monoclinic Sn2GeSi (space group C2), +2.4% [100] uniaxial strain, lateral dimensions fixed
functional: r2SCAN
remark: without LO-TO splitting
ω_max(Γ): 413 cm-1

Fe7NiN2 (space group I4/mmm)
functional: PBEsol
remark: without LO-TO splitting
ω_max(Γ): 698 cm-1

AlB2-type chromium diboride
functional: r2SCAN
remark: without LO-TO splitting
ω_max(Γ): 884 cm-1

Mn2CoSn (space group F-43m), +2.4% uniaxial strain along [111]
functional: r2SCAN
remark: without LO-TO splitting
ω_max(Γ): 247 cm-1

orthorhombic platinum palladium germanide Pt2PdGe (space group Fmmm)
functional: PET-OMat-S (machine-learned potential)
remark: without LO-TO splitting
ω_max(Γ): 236 cm-1

orthorhombic Mg3Hf2TiIr3Al3 (space group Imm2), under biaxial strain of +1.5% in the (001) plane
functional: PBEsol
remark: without LO-TO splitting
ω_max(Γ): 381 cm-1

monoclinic PdSe2 (palladium diselenide) (space group P21/c), under biaxial strain of -2% in the (001) plane
functional: r²SCAN+rVV10
remark: without LO-TO splitting
ω_max(Γ): 262 cm-1
lab value: unstrained PdSe2 (orthorhombic puckered pentagonal layered, Pbca): highest zone-centre phonon 271.5 cm⁻¹ (300 K, Raman)

rhombohedral Pb3Hg2SeTe4 (space group R-3m)
functional: LDA
remark: without LO-TO splitting
ω_max(Γ): 129 cm-1

zinc-blende cadmium(II) telluride, uniaxial strain ε = +1.6% along [110]
functional: r2SCAN
remark: without LO-TO splitting
ω_max(Γ): 136 cm-1
lab value: unstrained CdTe (F-43m): highest zone-centre phonon 141 cm⁻¹ (Raman scattering)

tetragonal InF (indium(I) fluoride) (space group I4/mmm)
functional: r²SCAN+rVV10
remark: without LO-TO splitting
ω_max(Γ): 310 cm-1

trigonal magnesium mercury zinc sulfide MgHg2ZnS4 (space group P3m1)
functional: r2SCAN
remark: without LO-TO splitting
ω_max(Γ): 367 cm-1

monoclinic Cu2HgSnSe3Te (space group Cm), (010) biaxial strain, ε∥ = -1.5%, ε⊥ = 0
functional: PBEsol
remark: without LO-TO splitting
ω_max(Γ): 228 cm-1

tetragonal intermetallic Hf2Pd (space group I4/mmm)
functional: HSE06
remark: without LO-TO splitting
ω_max(Γ): 173 cm-1

tetragonal intermetallic Mg2TiAl (space group P4/mmm)
functional: PBEsol
remark: without LO-TO splitting
ω_max(Γ): 326 cm-1

monoclinic PbGe2Te3 (space group Cm), (001) biaxial strain, ε∥ = +2%, ε⊥ = 0
functional: PBEsol
remark: without LO-TO splitting
ω_max(Γ): 137 cm-1

tetragonal intermetallic K2SrIn (space group P4/mmm)
functional: HISS+SOC
remark: without LO-TO splitting
ω_max(Γ): 96 cm-1

monoclinic InGaBAlP4 (space group Pm)
functional: PBEsol
remark: without LO-TO splitting
ω_max(Γ): 625 cm-1

orthorhombic Sc4As3Se (space group Cmmm)
functional: PBEsol
remark: without LO-TO splitting
ω_max(Γ): 272 cm-1

Sr2AlNbO6 (space group Fm-3m), +0.5% biaxial strain in the (110) plane
functional: r2SCAN
remark: without LO-TO splitting
ω_max(Γ): 841 cm-1

trigonal intermetallic Cu2Al3 (space group P-3m1)
functional: HSE06
remark: without LO-TO splitting
ω_max(Γ): 347 cm-1

monoclinic Li4Sr3SnSiN6 (space group Cm)
functional: PBEsol
remark: without LO-TO splitting
ω_max(Γ): 791 cm-1

VFe2Cu (space group I-4m2), on the lattice of VCuPd2
functional: PBEsol
remark: doubtful; without LO-TO splitting
ω_max(Γ): 213 cm-1

monoclinic lead calcium molybdenum oxide Pb2CaMoO6 (space group C2/m), in the Ba2CaMoO6 lattice
functional: PBEsol
remark: without LO-TO splitting
ω_max(Γ): 727 cm-1

orthorhombic Cd2ZnSeTe2 (space group Imm2)
functional: PBEsol
remark: without LO-TO splitting
ω_max(Γ): 183 cm-1

calcite-type GaBO3 (space group R-3c), -0.8% uniaxial strain along [0001]
functional: PBEsol
remark: without LO-TO splitting
ω_max(Γ): 1232 cm-1

monoclinic lead cadmium selenide Pb3CdSe4 (space group C2/m), under biaxial strain of -2.25% in the (010) plane
functional: r2SCAN
remark: without LO-TO splitting
ω_max(Γ): 160 cm-1

tetragonal lanthanum copper antimonide LaCuSb2 (space group P4/nmm)
functional: r2SCAN
remark: without LO-TO splitting
ω_max(Γ): 169 cm-1

tetragonal intermetallic Ca2La2Rh (space group P4/mmm)
functional: PBEsol
remark: without LO-TO splitting
ω_max(Γ): 206 cm-1

Na3HgF6 (space group R3)
functional: r2SCAN
remark: without LO-TO splitting
ω_max(Γ): 409 cm-1

tetragonal Ca2InO3F (space group P4/nmm)
functional: PBEsol
remark: without LO-TO splitting
ω_max(Γ): 689 cm-1

Ga3AlAs2Sb2 (space group Pmm2), on the lattice of Ga3AlP2Sb2
functional: PBEsol
remark: without LO-TO splitting
ω_max(Γ): 370 cm-1

Cd5SSe4 (space group R3m)
functional: PET-OMat-S (machine-learned potential)
remark: without LO-TO splitting
ω_max(Γ): 258 cm-1